When Co4MnVSi2 (R-3m, No. 166) is calculated with r²SCAN, the V/N is 11.1 Å^3/atom. When Th2KCs3Te6 (C2/m, No. 12) is calculated with r2SCAN+rVV10, the V/N is 43.4 Å^3/atom. We ran r²SCAN on IrRuFeV (Pmmm, No. 47) and found that its V/N is 13.2 Å^3/atom. We ran r²SCAN on IrMo4Ta5 (P4/mmm, No. 123) and found that its V/N is 16.6 Å^3/atom. When CaTiAs2 (R3m) is calculated with r²SCAN, the V/N is 21.4 Å^3/atom. When IrMg3La (P21/m, No. 11) is calculated with r²SCAN, the V/N is 23.4 Å^3/atom. When Pt2ZnAl3 (Pmc21) is calculated with r²SCAN, the V/N is 15.0 Å^3/atom. We ran r2SCAN+rVV10 on PaCs2Br5F (I4mm, No. 107) and found that its V/N is 36.4 Å^3/atom. Measurements on MnAl(HPO4)2(OH)·6H2O (P-1) find a volume of 8.69 Å³/atom (diffraction). We ran r2SCAN+U+rVV10 on sinkankasite MnAl(HPO4)2(OH)·6H2O and found that its V/N is 8.4 Å^3/atom. We ran r2SCAN+rVV10 on CuLa2CsTeS3 (Cmcm, No. 63) and found that its V/N is 29.4 Å^3/atom. We ran r²SCAN on V4CuS8 (F-43m, No. 216) and found that its V/N is 17.4 Å^3/atom. When KAsBrF3 (P-1, No. 2) is calculated with r²SCAN, the V/N is 20.3 Å^3/atom. We ran r²SCAN on Sc2PO (R-3m, No. 166) and found that its V/N is 14.7 Å^3/atom. We ran r²SCAN on SnRhFeHf (F-43m, No. 216) and found that its V/N is 16.2 Å^3/atom. When SnIn3Se4 (I4/mmm, No. 139) is calculated with r2SCAN+rVV10, the V/N is 25.3 Å^3/atom. We ran r²SCAN on Np3ThNa4S8 (R-3m, No. 166) and found that its V/N is 24.0 Å^3/atom.